Computed values

IrCu₂O₅ (C2/c) / r²SCAN / volume: 10.3 Å³ per atom
CaSrBN₂Cl (R3m) / r²SCAN / shear modulus: 20 GPa / Young's modulus: 54 GPa
RbCsC₂O₄ (Pnma), (112)-oriented surface / r2SCAN+rVV10 / ionization potential: 4.80 eV
Sc3TiC2 (P-3m1) / r²SCAN (remark: the magnetic order is undecided) / net moment: 0.00 μB per atom
tin disulfide (I4̄2d) / r2SCAN+rVV10 / density: 3.75 g/cm³ / cohesive energy: 3.62 eV/atom [lab value: SnS2 (P-3m1): cohesive energy = 3.49 eV per atom (heats of formation); SnS2 (berndtite, P-3m1): density = 4.5 g/cm³ (synthetic)]
double perovskite RuLa₂LiO₆, (011)-oriented surface / r²SCAN (remark: may be polar) / surface energy: 1.12 J/m²
Mg₄CaS₅ (R3m) / HSE06+D3 / volume: 17.8 Å³ per atom
Hg3Cd5P16 (P1) / r2SCAN+rVV10 / energy of formation: -0.09 eV per atom
Co₂Li₄Si₃ (P6̄2m) / r2SCAN+rVV10 / energy of formation: 0.04 eV per atom
FeNbAs₄ (Cm) / r²SCAN (remark: the magnetic order is undecided) / net moment: 0.45 μB per atom
KH2S3 (P1) / a learned potential, harmonic, on a structure that the potential relaxed and DFT didn't / lowest optical phonon at Γ (negative if imaginary) by a learned potential: 39 cm⁻¹ / highest phonon at Γ without the LO shift by a learned potential: 2610 cm⁻¹ / lowest phonon among the waves that double the cell (negative if imaginary) by a learned potential: 22 cm⁻¹ / most imaginary phonon (negative, or 0 if there is none) by a learned potential: 0 cm⁻¹ / top of the phonon spectrum by a learned potential: 2616 cm⁻¹ / mean phonon frequency by a learned potential: 518 cm⁻¹
ScZn₂AgO₄ (P3̄m1) / r²SCAN / shear modulus: 40 GPa / Young's modulus: 109 GPa
corundum-type vanadium sesquioxide (R3̄c) / r²SCAN / volume: 9.9 Å³ per atom [lab value: volume = 9.91 Å³/atom (diffraction)]
Ru₂SmSi₂ (Pnma) / r²SCAN / energy of formation: -0.88 eV per atom
MgBa₃Si₂O₈ (P3̄m1) / r²SCAN / volume: 14.2 Å³ per atom
Sc₄C₃ (R3̄m) / r2SCAN+rVV10 / volume: 14.4 Å³ per atom
Sn₇Pb₃O₂₀ (Cmmm) / HSE06 / theoretical least direct gap: 1.73 eV / theoretical band gap with spin-orbit coupling: 1.76 eV
Ni₃Ce (R3̄m) / r2SCAN+rVV10 / density: 9.39 g/cm³ / energy above competing phases: 0 meV/atom / cohesive energy: 5.09 eV/atom / states at Fermi level: 1.00 per eV per atom
Na₄P₂Se₆ (P2₁/c) / r2SCAN+rVV10 / density: 3.34 g/cm³ / energy above competing phases: 19 meV/atom / cohesive energy: 3.14 eV/atom
TaSc₄C₄ (C2/m), (101)-oriented surface / r²SCAN / surface energy: 1.37 J/m²
niobium dioxide bromide (Pnma) / r2SCAN+rVV10 / density: 4.91 g/cm³ / energy above competing phases: -11 meV/atom / cohesive energy: 5.86 eV/atom
In₇TlP₈ (F4̄3m), (100)-oriented surface / r2SCAN+rVV10 / surface energy: 1.04 J/m²
HoLiS₂ (R3̄m), (0001)-oriented surface, alternate slab termination / r²SCAN (remark: may be polar) / surface energy: 1.36 J/m²
Pb2Mg31Zr15O64 (Pm) / r²SCAN / density: 4.04 g/cm³ / energy above competing phases: 114 meV/atom / cohesive energy: 5.99 eV/atom
Nb₁₈O₁₉ (P4/mmm) / r2SCANh / volume: 12.2 Å³ per atom
Zr₃Hf₄BiO₁₆ (P1), (212)-oriented surface / r²SCAN / surface energy: 1.20 J/m²
In₂SrP₂ (P6₃/mmc) / r2SCAN+rVV10 / density: 4.83 g/cm³ / energy above competing phases: -72 meV/atom / cohesive energy: 3.65 eV/atom
MgSc₂Sb₂Te (Immm) / r²SCAN / net moment: 0.00 μB per atom
LaKTe₂ (R3̄m), (0001)-oriented surface / r²SCAN / surface energy: 0.37 J/m²
Sm3Fe4Ge13 (P42/mmc) / r²SCAN (remark: 4f moments left out) / net moment: 0.00 μB per atom
Ge₃MoTe₃O₂F₁₆ (C2) / r2SCAN+rVV10 / density: 4.62 g/cm³ / cohesive energy: 4.10 eV/atom
CoBe4Al (F-43m), (110) surface, no spin / r²SCAN / work function: 4.66 eV